First-principles data

* ScZnGe in #189: vdW-DF-C09 incompressibility 91 GPa
* Ta$_{3}$WC$_{4}$ in #221: DFT-PBE density of states N(E) averaged over approximately E$_{F}$ ± 0.2 eV 0.345 states/eV per atom, modulus of rigidity (Hill average) 227.1 GPa, aggregate Young's modulus Y (VRH) 556.7 GPa, C11 773.2 GPa, C12 120.6 GPa, C44 177.6 GPa
* GeZr$_{2}$O$_{6}$ in #21: DFT-PBE calculated density 2.857 g/cm^3, mean NN distance 1.849 Å, cell parameter a 6.099 Å, unit-cell parameter b 10.18 Å, unit-cell parameter c 6.575 Å, ⟨d⟩ from the Zr site to its 4 NNs 1.962 Å
* SnPt$_{2}$S$_{6}$ in #162, +1% biaxial strain in the (0001) plane: DFT (LDA) theoretical smallest valence-to-conduction band gap at the same k-point 0.733 eV
* VSnS4, sheet, -2% biaxial strain in its plane: DFT-r2SCAN density of states N(E) averaged over approximately E$_{F}$ ± 0.2 eV 0.381 states/eV per atom, electron spin polarization in an energy window around E$_{F}$ 81.64 %, highest spin magnetic moment among all atomic sites 1.055 μ_B
* AuLuCl$_{4}$ in #12: PBE+D3(BJ) calculated density 5.247 g/cm^3, mean NN distance 2.612 Å, cell parameter a 11.91 Å, unit-cell parameter b 3.881 Å, unit-cell parameter c 7.061 Å, angle between the a and c axes of the conventional cell 94.94 degrees
* In$_{6}$P$_{5}$As in #156: DFT-PBEsol modulus of rigidity (Hill average) 31.33 GPa, aggregate Young's modulus Y (VRH) 80.96 GPa, C11 113.7 GPa, C12 44.32 GPa, C13 36.85 GPa
* cubic spinel CdIn$_{2}$O$_{4}$, +2.4% biaxial strain in the (001) plane: SevenNet-l3i5 (machine-learned potential) V/N 14.7 Å³ per atom [experiment: unstrained CdIn2O4 (Fd-3m): volume = 13.75 Å³/atom (diffraction)]
* CuPt-ordered Ga$_{2}$PAs in #160, +1.5% uniaxial strain along [11-20]: WC theoretical energy gap 0.51 eV [experiment: unstrained Ga2PAs (alloy, F-43m): band gap = 2.0 eV (300 K)]
* Zr$_{2}$Mo$_{2}$C$_{3}$Si in #186, -0.75% uniaxial strain along [1-100]: DFT-r2SCAN density of states N(E) averaged over approximately E$_{F}$ ± 0.4 eV 0.361 states/eV per atom, strain energy per atom 0.690 meV/atom, longitudinal stress in uniaxial tension (+) or compression (−) -2.340 GPa
* K$_{4}$SnS$_{4}$ in #215: DFT (LDA) modulus of rigidity (Hill average) 10.39 GPa, aggregate Young's modulus Y (VRH) 27.62 GPa, C11 46.95 GPa, C12 17.02 GPa, C44 8.11 GPa
* Ga$_{3}$AlN$_{4}$ in #8, -3% uniaxial strain along [001]: DFT-PBEsol cell parameter a 11.61 Å, unit-cell parameter b 3.198 Å, unit-cell parameter c 5.312 Å, calculated density 5.529 g/cm^3, mean NN distance 1.907 Å, minimum first-shell distance around Ga 1.918 Å